Computed values

According to r2SCAN, a neutral phosphorus self-interstitial (P_i) in In4 N3 P1 (No. 215) (32-atom cell) (remark: doubtful) has a net spin moment of the cell of 0.417 μB and a largest spin moment on one atom of 0.026 μB.
According to LDA, a (10-10)-oriented film of Pt1 Te1 (about 7 Å thick, with Se for the outermost Te) has a work function of 5.45 eV.
At the HSE06@PBE level, Ba1 O6 Sr1 Zr2 (No. 123) shows a calculated band gap of 5.15 eV.
At the PBE level, MnP-type VAs (No. 62) shows a volume of 15.4 Å³ per atom.
According to PBE, the ilmenite-type LiNbO3(0001) surface (No. 148) (9.5 Å film) has an electron affinity of 2.90 eV. Experiment gives LiNbO3 (R3c) an electron affinity of 1.5 eV.
At the r2SCAN level, a neutral nitrogen self-interstitial (N_i) in Ge3 N8 Si2 Sn1 (No. 6) (28-atom cell, from the pure elements) shows a formation energy of 4.40 eV.
At the PBE0@PBE level, Ge1 O8 Zr3 (No. 121) shows a calculated band gap of 6.82 eV.
According to WC, rock-salt NaCl (No. 225) has a calculated smallest direct gap of 5.036 eV. As measured, it has a band gap of 8.5 eV (NaCl structure, approximate value).
At the PBE level, a (11-20)-oriented film of Bi1 Na1 S2 (about 8 Å thick ({110} on the underlying cubic axes), with Sb for the outermost Bi) shows an electron affinity of 3.06 eV.
According to PET-OMAD-S (machine-learned potential), the (11-20) surface of CdZnTe2 (R3m) (4.5 Å film) has a surface energy of 0.23 J/m².
According to GLLB-SC, S1 Se1 Sn2 (No. 26) has a calculated band gap of 1.04 eV.
According to PBEsol, Ge1 Si1 W2 (No. 187) has a density of states within about 0.2 eV of the Fermi level of 0.324 states/eV per atom and a mean Fermi velocity of 4.693 10⁵ m/s.
At the HSE06@PBE level, the rutile HfO2(001) surface (4.8 Å film) shows a calculated smallest direct gap of 4.115 eV. Measurements on bulk HfO2 (monoclinic, P21/c) find a smallest direct gap of 5.61 eV (powder, 300 K, diffuse reflectance).
According to rev-vdW-DF2, a 2D form of Hf1 Se2 Ta1 Te2 (No. 6) (1 layer) (remark: doubtful: it includes the strain energy of another functional's geometry) has a formation energy of -0.69 eV per atom.
At the PBEsol level, a neutral Ag vacancy in Ag (Fm-3m) (27-atom cell, from the pure elements) shows a formation energy of 1.08 eV. Experimentally, Ag (Fm-3m) has a vacancy formation energy of 1.09 eV (near the melting point, equilibrium measurements).
According to PET-OMat-S (machine-learned potential), a silicon atom occupying a nitrogen lattice site (Si_N) (site 2 of 6) in Al1 Ga7 N8 (No. 8) (1 in 24) has a substitution energy of 5.19 eV.
According to SevenNet-0 (machine-learned potential), a neutral tin antisite on the germanium site (Sn_Ge) in Ge1 Si4 Sn3 (No. 8) (32-atom cell, from the pure elements) has a formation energy of 0.33 eV.
At the LAK level, a neutral cadmium self-interstitial (Cd_i) in Cd1 Mg5 (No. 12) (36-atom cell, Mg-rich) (remark: doubtful: it includes the strain energy of another functional's geometry) shows a formation energy of 2.30 eV.
According to LAK, Rh3 Ru1 (No. 44) has a density of states within about 0.4 eV of the Fermi level of 1.393 states/eV per atom.
According to PBEsol, a neutral tungsten antisite on the tantalum site (W_Ta) (site 1 of 2) in C4 Mo1 Ta2 W1 (No. 38) (24-atom cell) has a density of states within about 0.4 eV of the Fermi level of 0.480 states/eV per atom.
According to PBEsol, Sn2Sb2Te5 (Cm) has a lattice constant a of 13.68 Å, a lattice constant b of 6.186 Å, a lattice constant c of 9.686 Å, a density of 6.395 g/cm³, a mean distance to the nearest neighbour of 2.969 Å and a β of the conventional cell of 134.8 °.
According to r2SCAN+rVV10, a neutral S-on-W antisite (next to 3 S and 3 Se) in Nb2W2S5Se3 (P3m1) (36-atom cell) (remark: doubtful) has a density of states within about 0.4 eV of the Fermi level of 0.453 states/eV per atom.
At the r2SCAN+rVV10 level, a 2D form of Ag1 Al1 Sb2 Se5 (No. 156) (1 layer) shows a calculated band gap of 0.00 eV.
According to PET-OMat-S (machine-learned potential), PdNi3 (P4/mmm) has a formation energy of 0.03 eV per atom.